DFT results

formula  symmetry  case  functional  remark  result  measured
calcium hydride bromide (CaHBr)  -  two-dimensional (2D) nanosheet  PBE0@PBE  -  CBM depth below vacuum 1.51 eV  -
zincblende aluminum phosphide  No. 216  (001)-plane biaxial strain: -0.8%  DFT (PBE)  -  wavenumber of the lowest-lying optical phonon at the Brillouin zone centre (negative if imaginary) 431.1 1/cm  -
copper manganese arsenide (CuMnAs)  No. 25  (001)-plane biaxial strain: +0.5%  DFT (PBE)  -  net magnetic moment μ 0.95 μB per atom  -
scandium nitride (ScN)  No. 187  -  PET-OMAD-S (machine-learned potential)  -  V/N 11.4 Å3/atom  ScN (Fm-3m): volume 10.94 Å³/atom (diffraction)
rocksalt aluminum nitride  -  (111)-plane biaxial strain: -1%  DFT (PBEsol)  without LO-TO splitting  highest-frequency Γ mode without LO–TO splitting 489 1/cm  AlN (F-43m): highest zone-centre phonon 646 cm⁻¹ (film, infrared spectroscopic ellipsometry)
niobium vanadium oxide (NbVO4)  No. 31  under uniaxial strain of +2.25% in the [010] direction  PBE+U  -  DOS near E_F (about ±0.4 eV) 0.218 states/eV per atom; spin polarization ratio near the Fermi energy 56.73 %; maximum site-projected spin moment 1.806 μ_B  -
FeCo7 intermetallic  No. 123  -1.5% axial strain along [100] at fixed cross-section  DFT (PBEsol)  -  net magnetic moment μ 1.72 μB per atom  -
indium monoselenide (InSe)  -  two-dimensional (2D) nanosheet, ε_biax = +1% in plane  PBE0@PBE  -  calculated band gap 2.52 eV  -
simple cubic antimony  -  at p = 1.5 GPa  DFT-LDA  -  calculated band gap 0.00 eV  Sb (amorphous) at ambient pressure: band gap 0.1 eV
CaTiB4C4  P4/m  -2% biaxial strain in the (001) plane  DFT (PBEsol)  -  cell parameter a 5.176 Å; cell length c 3.260 Å; density 3.408 g cm⁻³; average nearest-neighbour interatomic distance 1.685 Å; minimum first-shell coordination distance d_min of C 1.473 Å; distance from carbon to the furthest atom in its first coordination sphere 1.589 Å  -
S1 Se1 Sn1  No. 156  -  PBE+D3(BJ)  -  cell parameter a 3.752 Å; cell length c 11.86 Å; density 5.277 g cm⁻³; average nearest-neighbour interatomic distance 2.656 Å  -
tungsten carbide (WC)  No. 186  -  DFT (PBEsol)  -  V/N 12.4 Å3/atom  WC (P-6m2): volume 10.32 Å³/atom (diffraction)
ZnCo3C  Pm-3m  -  DFT-LDA  -  V/N 9.8 Å3/atom  -
NbMoS3Se  -  sheet, +1.5% uniaxial strain along a shortest lattice vector  DFT (PBEsol)  -  DOS near E_F (about ±0.2 eV) 0.455 states/eV per atom  -
Al1 Ga3 N2 P2  No. 8  under uniaxial strain of -1.6% in the [010] direction  DFT-LDA  -  V/N 14.9 Å3/atom  -
calcium ruthenium trioxide (CaRuO3)  No. 140  -  DFT (r2SCAN)  -  V/N 11.5 Å3/atom  CaRuO3 (Pnma): volume 11.29 Å³/atom (diffraction)
Cs2HgSe  Fm-3m  -  vdW-DF-C09  -  E_form -0.96 eV/atom  -
Bi2Sb2Se3Te3  Cm  at 4.5 GPa  PBE+D3(BJ)  -  V/N 27.4 Å3/atom  -
Mo1 Se2 Te2 W1  No. 187  under uniaxial strain of +1.5% in the [1-100] direction  rVV10  -  V/N 24.1 Å3/atom  -
thallium indium iodide (Tl2InI3)  No. 65  at p = 3 GPa  LAK  -  directional harmonic mean hole mass ⟨1/m_h*⟩⁻¹ 0.304 m0  -
C1 Cs1 P1 Ti2  No. 99  -  PET-OMAD-S (machine-learned potential)  -  E_form -0.43 eV/atom  -
Ta3Si5Ge8  Pmm2  -  DFT (PBE)  -  V/N 22.6 Å3/atom  -
ordered W0.375Mo0.625  No. 5  -  EAM (force field)  -  wavenumber of the lowest-lying optical phonon at the Brillouin zone centre (negative if imaginary) 101.4 1/cm  -
vacancy-ordered double perovskite cesium hexachlorostannate  -  -  DFT (PBE)  -  calculated minimum direct band gap 2.654 eV  band gap 3.9 eV (vacancy-ordered double perovskite)